Compound; Symmetry; Method; Result; expt.
tetragonal K2PdH4; I4/mmm, tetragonal; DD-r²SCANH with spin-orbit coupling; E_g^dir − E_g (DD-r2SCANH) 0.00 eV; -
CaCu5-type YFe5; -; DFT (r2SCAN); "maximum on-site magnetic moment 2.78 μ_B; magnetic polarization J 1.58 T; absolute spin polarisation at the Fermi level 65 %; energy by which FM order is favored over the best competing order 163 meV per magnetic atom"; -
cubic CsLi2YF6; Fm-3m, cubic; hybrid DFT (HSE06); "electronic contribution to the dielectric constant 2.62; lowest zone-center optical phonon frequency -275 cm⁻¹; max. Gamma-point phonon frequency (incl. LO/TO splitting) 528 cm⁻¹"; -
C15 ytterbium dialuminide; -; DFT (PBEsol); "electron-phonon-coupling-weighted log-average phonon energy 17.6 meV; electron–phonon coupling constant times mean square phonon energy 129 meV²"; -
In2Ge3O2; P-421m; DFT (r2SCAN); mean atomic volume 21.0 Å³ per atom; -
monoclinic Cs2LiTlF6; C2/m, monoclinic; DFT (r2SCAN); enthalpy of formation -2.69 eV atom⁻¹; -
rhombohedral Li4BaP2; R-3m, rhombohedral; DFT (r2SCAN); mean atomic volume 19.2 Å³ per atom; -
tetragonal SiSeS; I4_122, tetragonal; r²SCAN+rVV10; mean atomic volume 24.1 Å³ per atom; -
rhombohedral scandium oxide (Sc2O3); R-3c, rhombohedral; DFT (r2SCAN); high-frequency dielectric constant ε_∞ (r2SCAN) 4.39; Sc2O3 (Ia-3): electronic permittivity 3.96 (square of refractive index)
ScTa3O6; P6322; DFT (r2SCAN); "electronic contribution to the dielectric constant 8.58; lowest optical phonon frequency 64 cm⁻¹; max. Gamma-point phonon frequency (incl. LO/TO splitting) 698 cm⁻¹; maximum principal refractive index n_max 3.21; largest principal Born effective charge of Sc 7.31 e"; -
tetragonal CuGaCl4; P-42c, tetragonal; HSE06+D3; enthalpy of formation -1.11 eV atom⁻¹; -
vacancy-ordered double perovskite rubidium hexachloropalladate; -; r²SCAN+rVV10; "V_zz(Cl) 26.88 10²¹ V/m²; EFG asymmetry parameter η at Cl 0.00; ³⁵Cl nuclear quadrupole resonance frequency 26.55 MHz; C_Q(³⁵Cl) 53.09 MHz"; -
orthorhombic lithium tetraiodoaluminate (LiAlI4); Pmn2_1, orthorhombic; hybrid DFT (HSE06); calculated bandgap 3.90 eV; -
monoclinic Na2Be4O5; Cm, monoclinic; DFT (r2SCAN); magnetic moment 0.00 Bohr magnetons per atom; -
BaPdPbBi; Cmcm; linear response in PBEsol; electron-phonon interaction constant λ 0.73; -
monoclinic KNa2BP2; C2/m, monoclinic; r²SCAN+rVV10; mean atomic volume 25.1 Å³ per atom; -
cubic sodium tungstate (Na2WO4); Fd-3m, cubic; PBE0; calculated bandgap 7.45 eV; -
rhombohedral aluminum oxyhydroxide (AlO(OH)); R3m, rhombohedral; r²SCAN+D4; mean atomic volume 7.8 Å³ per atom; AlO(OH) (Pnma): volume 7.38 Å³/atom (diffraction)
tetragonal MgSnSb2; P-4m2, tetragonal; r²SCAN+rVV10; magnetic moment 0.00 Bohr magnetons per atom; -
cubic Ca2ZnH6; Fm-3m, cubic; DFT (LDA); mean atomic volume 9.2 Å³ per atom; -
YNbCo2Ge2Si2; Pmma; DFT (r2SCAN); "root-mean-square Fermi speed ⟨v_F²⟩^(1/2) 4.60 10⁵ m/s; ω_p,max/ω_p,min 2.06"; -
GaBN2; R-3m; hybrid DFT (HSE06); "calculated E_g^dir 4.36 eV; density ρ 4.48 g/cc; decomposition energy ΔE_d (compound minus competing phases) 533 meV per atom"; -
orthorhombic Ti2In5; Cmmm, orthorhombic; DFT (r2SCAN); magnetic moment 0.00 Bohr magnetons per atom; -
cubic copper tantalum telluride (Cu3TaTe4); P-43m, cubic; DFT (PBE); "electronic contribution to the dielectric constant 9.01; lowest zone-center optical phonon frequency 61 cm⁻¹; max. Gamma-point phonon frequency (incl. LO/TO splitting) 218 cm⁻¹"; -